Formula & Symmetry & Theory & Result & measured \\
\hline
tetragonal BeCaFP & P4/nmm, no. 129 & diffusion Monte Carlo on cohesion (with LDA's fixed nodes) & cohesive energy E_coh from diffusion quantum Monte Carlo 4.39 eV atom⁻¹ & - \\
orthorhombic CsPbSb & Imm2, no. 44 & r2SCAN+rVV10 & density 6.27 g/cm^3; formation energy with respect to competing phases 16 meV per atom; cohesion energy 2.67 eV atom⁻¹ & - \\
tetragonal Br4Fr4ITl & P4mm, no. 99 & r2SCAN+rVV10 & cell volume per atom 40.1 Å³/atom & - \\
tetragonal AlTc3 & P4/mmm, no. 123 & DFT (r2SCAN) & net spin moment 0.00 Bohr magnetons per atom & - \\
rhombohedral MoN2W2 & R-3m, no. 166 & DFT (r2SCAN) & net spin moment 0.00 Bohr magnetons per atom & - \\
tetragonal Mn2RbSb2 & I4/mmm, no. 139 & DFT (r2SCAN) & density 5.10 g/cm^3; formation energy with respect to competing phases 2 meV per atom; cohesion energy 2.87 eV atom⁻¹; D(EF) 0.29 per eV per atom & - \\
monoclinic I2O3Si2 & Cm, no. 8 & DFT (PBE) & net spin moment 0.00 Bohr magnetons per atom & - \\
hexagonal CrSi2 & - & DFT (r2SCAN) & compression modulus 216 GPa & bulk modulus = 172 GPa (single crystal) \\